Calculated properties

crystal	symmetry	system	method	remark	result	experimental value
ScFeGe	P-62m	-	MS2	-	density of states within about 0.2 eV of the Fermi level 0.642 states/eV per atom; spin polarisation near the Fermi level -24.78 %; largest spin moment on one atom 2.322 μB	ordered moment 0.53 μB (hexagonal Fe2P-type, single crystal, for Fe, 4 K, single-crystal neutron diffraction)
Si<sub>4</sub>GeSn<sub>3</sub>	Cm	-	r2SCAN	-	density of states within about 0.2 eV of the Fermi level 0.014 states/eV per atom	-
NbCo<sub>2</sub>Pt	P4/mmm	-	r2SCAN+rVV10	-	density of states within about 0.2 eV of the Fermi level 0.331 states/eV per atom; mean Fermi velocity 3.663 10⁵ m/s; spin polarisation near the Fermi level -43.06 %; largest spin moment on one atom 0.801 μB	-
Al<sub>3</sub>Pd<sub>2</sub>	P-3m1	cell parameters taken from Al<sub>3</sub>Ni<sub>2</sub>	r2SCAN	-	density of states within about 0.2 eV of the Fermi level 0.188 states/eV per atom	-
CdPbO<sub>3</sub>	Pm-3m	-	PBE	doubtful	density of states within about 0.2 eV of the Fermi level 0.116 states/eV per atom	-
CsCl-type ScAl	-	biaxially strained by -1.2% in the (001) plane	PBEsol	-	density of states within about 0.2 eV of the Fermi level 0.406 states/eV per atom; mean Fermi velocity 4.448 10⁵ m/s; energy relative to the unstrained cell 1.093 meV/atom; mean in-plane stress, positive in tension -0.723 GPa	-
Mg<sub>3</sub>Li<sub>2</sub>Au	P-3m1	biaxially strained by +0.75% in the (10-10) plane	PBEsol	-	density of states within about 0.2 eV of the Fermi level 0.341 states/eV per atom; energy relative to the unstrained cell 0.510 meV/atom; mean in-plane stress, positive in tension 0.748 GPa	-
BiSb	F-43m	-	PBE+D3(BJ)	-	density of states within about 0.2 eV of the Fermi level 0.496 states/eV per atom; mean Fermi velocity 5.456 10⁵ m/s; energy relative to the R3m structure 369.7 meV/atom	-
HfMoSe₂Te₂	P2/m	-	r2SCAN	-	density of states within about 0.2 eV of the Fermi level 0.625 states/eV per atom	-
AlSb	Cmcm	+3% uniaxial deformation along [010]	revPBE	-	density of states within about 0.2 eV of the Fermi level 0.429 states/eV per atom; uniaxial stress, positive in tension 0.310 GPa	-
Mn2STe	P-6m2	-	LDA	doubtful	density of states within about 0.2 eV of the Fermi level 0.240 states/eV per atom	-
GeSi<sub>6</sub>C	P1	cell parameters taken from SnSi<sub>6</sub>C	PBEsol	-	density of states within about 0.2 eV of the Fermi level 0.103 states/eV per atom	-
SbO2	P42/mnm	-	PBE+D3	-	density of states within about 0.2 eV of the Fermi level 0.318 states/eV per atom; energy relative to the C2/c structure 176.6 meV/atom	-
Pt<sub>2</sub>CuAl<sub>5</sub>	Pm	biaxially strained by -1.5% in the (010) plane	PBE	-	density of states within about 0.2 eV of the Fermi level 0.287 states/eV per atom	-
GaSb	I-4m2	-	r2SCAN+D3(BJ)	-	density of states within about 0.2 eV of the Fermi level 0.346 states/eV per atom; mean Fermi velocity 13.05 10⁵ m/s	-
TaSi<sub>2</sub>	I4/mmm	-	PBEsol	-	density of states within about 0.2 eV of the Fermi level 0.281 states/eV per atom; mean Fermi velocity 7.576 10⁵ m/s	-
NbP	P-6m2	-	AM05	-	density of states within about 0.2 eV of the Fermi level 0.259 states/eV per atom; shear modulus (Hill average) 120.7 GPa; Young's modulus (Hill average) 301.9 GPa; elastic constant C11 281.2 GPa; elastic constant C12 123.8 GPa; elastic constant C13 160.5 GPa	-
PtSnReS<sub>6</sub>	P3m1	-	PBE	-	density of states within about 0.2 eV of the Fermi level 0.265 states/eV per atom; spin polarisation near the Fermi level 74.88 %; largest spin moment on one atom 0.628 μB	-
SnMoSTe<sub>3</sub>	P3m1	cell parameters taken from TiMoSTe<sub>3</sub>	PBE	-	density of states within about 0.2 eV of the Fermi level 0.434 states/eV per atom	-
A15 V<sub>3</sub>Ir	-	-	LDA	-	density of states within about 0.2 eV of the Fermi level 0.687 states/eV per atom	-
MnFePd3Pt3	Amm2	-	LDA	-	density of states within about 0.2 eV of the Fermi level 0.838 states/eV per atom; spin polarisation near the Fermi level -4.63 %; largest spin moment on one atom 3.601 μB	-
CoNi<sub>3</sub>GeSi<sub>3</sub>	Pm	(001) in-plane biaxial strain of +2.4%, no out-of-plane cell relaxation	LDA	-	density of states within about 0.2 eV of the Fermi level 0.284 states/eV per atom; energy relative to the unstrained cell 18.14 meV/atom; mean in-plane stress, positive in tension 9.714 GPa	-
Pt	-	-	LDA	-	density of states within about 0.2 eV of the Fermi level 1.751 states/eV per atom; mean Fermi velocity 4.406 10⁵ m/s; shear modulus (Hill average) 71.16 GPa; Young's modulus (Hill average) 198.2 GPa; elastic constant C11 380.8 GPa; elastic constant C12 270.6 GPa	shear modulus 64 GPa (approximate, sample dependent), Young's modulus 169 GPa (polycrystal, 293 K, annealed at 700 C, dynamic), C11 358 GPa (extrapolated to 0 K), C12 250.7 GPa (cubic, single crystal)
PdSi	P63/mmc	-	PW91	-	density of states within about 0.2 eV of the Fermi level 0.354 states/eV per atom; mean Fermi velocity 8.947 10⁵ m/s; shear modulus (Hill average) 26.14 GPa; Young's modulus (Hill average) 73.82 GPa; energy relative to the P213 structure -5.47 meV/atom; Poisson's ratio (Hill average) 0.412	-